Calculated properties

When BaAg₂SiS₂Te₂ (C2, monoclinic) (biaxially strained by +1.6% in the (001) plane) is calculated with SevenNet-l3i5 (machine-learned potential), the volume per atom is 28.8 Å3/atom.
When Hf₃Se₄Te₂ (P3̄m1, trigonal) is calculated with HSE06+D3(BJ), the volume per atom is 25.2 Å3/atom.
When scheelite-type sodium bismuth tungstate (I4̄, tetragonal) is calculated with DFT-PBEsol, the volume per atom is 13.1 Å3/atom.
We ran SevenNet-0 (machine-learned potential) on LiRuBr₄ (I4̄, tetragonal) and found that its volume per atom is 30.8 Å3/atom.
We ran rVV10 on ICl3 (P-1) (at 4 GPa) and found that its volume per atom is 25.3 Å3/atom. Experimentally, ICl3 (P-1) at ambient pressure has a volume of 29.24 Å³/atom (123 K, diffraction).
When Hf4PdAl (I422) is calculated with mBEEF, the volume per atom is 19.2 Å3/atom.
When InAl₃Sb₄ (Pmm2, orthorhombic) (under uniaxial strain of -1.6% in the [100] direction) is calculated with PBEsol+D3, the volume per atom is 30.0 Å3/atom.
When YZn₃ (Pm3̄m, cubic) is calculated with DFT (r2SCAN), the volume per atom is 18.9 Å3/atom. Experimentally, YZn3 (Pnma) has a volume of 18.62 Å³/atom (diffraction).
We ran DFT-PBEsol on NbSi₄C₅ (P3m1, trigonal) and found that its volume per atom is 11.1 Å3/atom.
We ran DFT-PBEsol on Ti₃NbAl₂N₂ (P3m1, trigonal) and found that its volume per atom is 13.1 Å3/atom.
When InAlGe2 (P4/mmm) is calculated with optB88-vdW, the volume per atom is 21.6 Å3/atom.
When Be₂Zn₃S₂Se₃ (R3m, rhombohedral) is calculated with PET-OMAD-S (machine-learned potential), the volume per atom is 19.0 Å3/atom.
When Cd₂Hg₃Te₅ (I4̄m2, tetragonal) is calculated with Stillinger-Weber (force field), the volume per atom is 33.8 Å3/atom.
We ran hybrid DFT (HSE06) on TaAlSi (Fdd2, orthorhombic) and found that its volume per atom is 15.3 Å3/atom.
When Na₂GaF₅ (P4/mmm, tetragonal) is calculated with DFT-PBEsol, the volume per atom is 14.6 Å3/atom.
We ran MACE-MPA-0 (machine-learned potential) on Fe2P-type palladium silicide and found that its volume per atom is 14.5 Å3/atom. Experimentally, it has a volume of 13.94 Å³/atom (diffraction).
We ran GFN1-xTB (tight binding) on Al₆P₅As (C222, orthorhombic) (pressurized to 2 GPa) and found that its volume per atom is 20.9 Å3/atom.
When Ti₇In (Fm3̄m, cubic) is calculated with MS-B86bl, the volume per atom is 17.8 Å3/atom.
When TiO₂ (titanium dioxide) (Pna2₁, orthorhombic) (under uniaxial strain of +2% in the [010] direction) is calculated with LDA+U, the volume per atom is 24.4 Å3/atom. Experimentally, unstrained TiO2 (P42/mnm) has a volume of 10.38 Å³/atom (diffraction).
We ran DFT-PBEsol on Mg3Zn3S2Se4 (Cm) (-1% uniaxial strain along [010]) and found that its volume per atom is 23.0 Å3/atom.
When Ga₄AlInN₂As₄ (P1, triclinic) is calculated with DFT (r2SCAN), the volume per atom is 19.1 Å3/atom.
We ran SevenNet-0+D3(BJ) (machine-learned potential) on CsH₂I (Pmmn, orthorhombic) (remark: doubtful: it relaxed to a cell whose proportions differ from the given one's by over 8%) and found that its volume per atom is 29.1 Å3/atom.
When Ga₃NP₂ (Imm2, orthorhombic) is calculated with MACE-MPA-0 (machine-learned potential), the volume per atom is 17.5 Å3/atom.
We ran hybrid DFT (HSE06) on ScRuNiIn (F4̄3m, cubic) and found that its volume per atom is 15.7 Å3/atom.